First-principles data

Formula, Symmetry, Case, Method, Remark, Result, observed
monoclinic VNbS4, "P2/m, monoclinic", -, PET-OMat-S (machine-learned potential), -, B0 55 GPa, -
orthorhombic Co5Cu3, "Fmm2, orthorhombic", -1.5% biaxial strain in the (010) plane, DFT-PBEsol, -, a-axis lattice constant 4.854 Å; b lattice parameter 8.214 Å; lattice parameter c 8.450 Å; density ρ 9.568 g/cc; average distance from each atom to its closest neighbor 2.424 Å; shortest center-to-vertex distance in the Cu coordination polyhedron 2.416 Å, -
orthorhombic Mg5ZnO6, "Cmmm, orthorhombic", "+1% biaxial strain in the (001) plane, other dimensions held", PET-OMat-S (machine-learned potential), -, ΔE vs. the undeformed cell 2.092 meV/atom; average in-plane stress (tensile positive) 3.340 GPa, -
tetragonal diindium pentatelluride, "I4/m, tetragonal", -, AM05, -, conduction-band effective mass 0.29 m_0, -
orthorhombic BaSnSTe, "Pmm2, orthorhombic", -, DFT-PBEsol, -, volume 33.1 Å³ per atom, -
RuIrSi4, P4/mmm, -, AM05, -, density of states N(E) averaged over approximately EF ± 0.2 eV 0.592 states/eV per atom, -
orthorhombic In3CrMn2O9, "Cmcm, orthorhombic", -, PBE+U, -, volume 12.3 Å³ per atom, -
L12 AuCu3, "Pm-3m, cubic", +3% uniaxial strain along [001], DFT (LDA), -, density of states N(E) averaged over approximately EF ± 0.2 eV 0.284 states/eV per atom; average vF 8.299 10⁵ m/s; ΔE vs. the undeformed cell 2.965 meV/atom, -
cubic LaGa6, "Pm-3m, cubic", -, r2SCAN+rVV10, "doubtful: the average over energy may be far from the value at the Fermi level itself, and can even change the other way", density of states N(E) averaged over approximately EF ± 0.2 eV 2.570 states/eV per atom, -
monoclinic Ta4Nb2N3, "Cm, monoclinic", +2% biaxial strain in the (001) plane, PET-OMat-S (machine-learned potential), -, volume 13.8 Å³ per atom, -
cubic Sr2ZrGeO6, "Fm-3m, cubic", at 5 GPa, DFT-PBEsol, -, density ρ 5.987 g/cc; average distance from each atom to its closest neighbor 2.074 Å, -
rhombohedral SnBiSbS4, "R3m, rhombohedral", -, rVV10, -, E_f -0.47 eV/atom, -
trigonal MgZnO2, "P3m1, trigonal", -4.5% biaxial strain in the (0001) plane, HSE06@PBE, -, theoretical Eg^dir 3.593 eV, "MgZnO2 (alloy, P63mc): band gap = 4.5 eV (film)"
monoclinic Cu6SnMoS8, "Pm, monoclinic", +0.5% biaxial strain in the (001) plane, DFT-PBEsol, -, ΔE vs. the undeformed cell 0.287 meV/atom; average in-plane stress (tensile positive) 0.602 GPa, -
As2Se3, -, "sheet, +2.4% uniaxial strain in its plane, at right angles to a shortest lattice vector", DFT-PBE, -, ΔE vs. the undeformed cell 1.031 meV/atom; 2D uniaxial stress σ (positive in tension) 0.402 N/m, -
Al4SbAs3, P-43m, -, rSCAN, without LO-TO splitting, top zone-centre optical mode 394 cm⁻¹, -
aluminum nitride, -, +0.75% biaxial strain in the (0001) plane, PET-MAD-S 1.6 (machine-learned potential), -, ΔE vs. the undeformed cell 1.681 meV/atom; average in-plane stress (tensile positive) 3.317 GPa, -
trigonal Ge2Ga2Te5, "P-3m1, trigonal", -, DFT (LDA), -, density of states N(E) averaged over approximately EF ± 0.2 eV 0.387 states/eV per atom, -
rhombohedral antimony selenide, -, -, DFT (LDA), without LO-TO splitting, top zone-centre optical mode 207 cm⁻¹, "Sb2Se3 (Pnma): highest zone-centre phonon = 213 cm⁻¹ (at 300 K, by Raman spectroscopy, on a single crystal)"
trigonal CuBiPCl, "P3m1, trigonal", -, r2SCAN+D3(BJ), -, volume 21.4 Å³ per atom, -
tetragonal SrNbO2S, "P4/mmm, tetragonal", -, DFT (LDA), -, B0 149 GPa, -
CuAu-type NiPt, -, spins alternating (001) planes, DFT-PBEsol, -, a-axis lattice constant 2.680 Å; lattice parameter c 3.546 Å; density ρ 16.54 g/cc; average distance from each atom to its closest neighbor 2.595 Å, -
tetragonal In4NP2Sb, "P-4m2, tetragonal", +2.25% shear strain between [001] and [100], DFT-PBE, doubtful, density of states N(E) averaged over approximately EF ± 0.2 eV 0.106 states/eV per atom, -
cubic Cu2AuSn, "Fm-3m, cubic", -, WC, -, density of states N(E) averaged over approximately EF ± 0.2 eV 0.264 states/eV per atom; average vF 10.80 10⁵ m/s, -